Calculated properties

Task: estimate the DFT (PBEsol) result for orthorhombic Pb4Zr2Sb2O13 (space group No. 44) (at 3 GPa).
Answer: V/N 14 Å^3/atom

Task: estimate the DFT (PBE) result for WMo4As4P (space group Cm) (+1.6% biaxial strain in the (001) plane).
Answer: N(E) within ~0.2 eV of EF 0.456 states/eV per atom

Task: estimate the DFT-LDA result for Hf3Zr2N5 (space group R-3m) (+3% uniaxial strain along [010]).
Answer: V/N 12 Å^3/atom

Task: estimate the DFT-LDA result for K2SeO (space group P63mc) (-0.8% uniaxial strain along [0001]).
Answer: unit-cell parameter a 4.647 Å, cell parameter along the c axis 9.689 Å, density 3.174 g/cm^3, mean nearest-neighbor separation 2.351 Å, shortest K nearest-neighbour distance 2.728 Å and maximum distance from K to its first-shell neighbors 3.473 Å

Q: What does DFT (PBE) give for orthorhombic Ge2N2O (space group No. 44)?
A: The harmonic average of the effective mass of holes over crystal directions is 1.361 m0.

Task: estimate the DFT (PBEsol) result for monoclinic YIn4N5 (space group No. 12).
Answer: vt (polycrystal) 3.487 km/s and ΘD (elastic) 492.1 K

Task: estimate the DFT (PBE) result for tetragonal LaBiAl2O6 (space group No. 121).
Answer: V/N 11 Å^3/atom

Q: What does DFT (PBEsol) give for monoclinic PdPtGeSi (space group No. 6) (+1% biaxial strain in the (001) plane)?
A: The maximum distance from Pt to its first-shell neighbors is 2.963 Å and the relative change in the (001) interplanar spacing is -1.041 %.

Q: What does PET-OMAD-S (machine-learned potential) give for BaPbZr2O6 (space group I4mm) (+0.8% biaxial strain in the (001) plane)?
A: The V/N is 15 Å^3/atom.

Task: estimate the SevenNet-l3i5 (machine-learned potential) result for rhombohedral In2GaAlSb4 (space group No. 160).
Answer: wavenumber of the lowest-lying optical phonon at the Brillouin zone centre (negative if imaginary) 25.70 cm-1

Q: What does DFT (PBE) give for α-Ti (space group P63/mmc) (remark: without LO-TO splitting)?
A: The top zone-centre optical mode is 178 cm-1.

Q: What does DFT (PBEsol) give for rhombohedral InGaAl2O6 (space group No. 146) (+0.75% biaxial strain in the (0001) plane)?
A: The electron band mass is 0.29 m0.

Q: What does MACE-MPA-0+D3(BJ) (machine-learned potential) give for orthorhombic LiCH3S3 (space group No. 33)?
A: The V/N is 17 Å^3/atom.

Task: estimate the DFT (PBEsol) result for trigonal TiS2 (space group No. 164).
Answer: calculated band-gap energy 0.0 eV
As measured, TiS2 (P-3m1) has a band gap of 0.3 eV (CdI2 type, single crystal).

Task: estimate the PET-OMAD-S (machine-learned potential) result for WMoSe6 (space group Pmma) (remark: doubtful: it relaxed to a cell whose proportions differ from the given one's by over 8%).
Answer: V/N 32 Å^3/atom

Q: What does LDA (VWN) give for cubic Fe3Ge (space group No. 221)?
A: The net magnetization is 1.5 Bohr magnetons per atom.
Experiment gives it a saturation moment per atom of 1.65 μB (cubic L1_2 (ε1), 0 K).

Task: estimate the DFT (PBE) result for tetragonal Ba2YCu3O8 (space group No. 123) (-3% biaxial strain in the (001) plane, other dimensions held).
Answer: E_strained − E_unstrained 27.47 meV per atom and half-trace of the in-plane stress tensor (compression negative) -12.55 GPa

Q: What does DFT-LDA give for rhombohedral MgZn4O5 (space group No. 160) (+4.5% biaxial strain in the (0001) plane)?
A: The harmonic average of the effective mass of holes over crystal directions is 0.477 m0.

Task: estimate the DFT-LDA result for rock-salt HfC (space group Fm-3m) (+3.38% shear strain between [001] and [110]).
Answer: wavenumber of the lowest-lying optical phonon at the Brillouin zone centre (negative if imaginary) 444.1 cm-1

Task: estimate the DFT (PBE) result for HfZrTi2Ir4Si4 (space group Pm).
Answer: N(E) within ~0.4 eV of EF 0.602 states/eV per atom

Task: estimate the MACE-MPA-0+D3(BJ) (machine-learned potential) result for rhombohedral ScAl3O6 (space group No. 146) (remark: without LO-TO splitting).
Answer: top zone-centre optical mode 726 cm-1

Task: estimate the DFT (PBE) result for orthorhombic WTiO4 (space group No. 65) (+3% uniaxial strain along [001]).
Answer: N(E) within ~0.2 eV of EF 0.651 states/eV per atom and uniaxial stress σ (positive in tension) 6.883 GPa

Task: estimate the GW (G0W0 from PBE) result for 1T-HfS2 (space group P-3m1) (-3% biaxial strain in the (0001) plane, other dimensions held).
Answer: calculated band-gap energy 1.4 eV
In experiments on unstrained HfS2 (CdI2-type layered hexagonal, P-3m1), the band gap is 2.01 eV (single crystal, 300 K, optical absorption).

Q: What does DFT (PBE) give for monoclinic InGaAl4N6 (space group No. 8) (-3% biaxial strain in the (010) plane, other dimensions held)?
A: The mean nearest-neighbor separation is 1.886 Å, the shortest In nearest-neighbour distance is 2.060 Å and the maximum distance from In to its first-shell neighbors is 2.114 Å.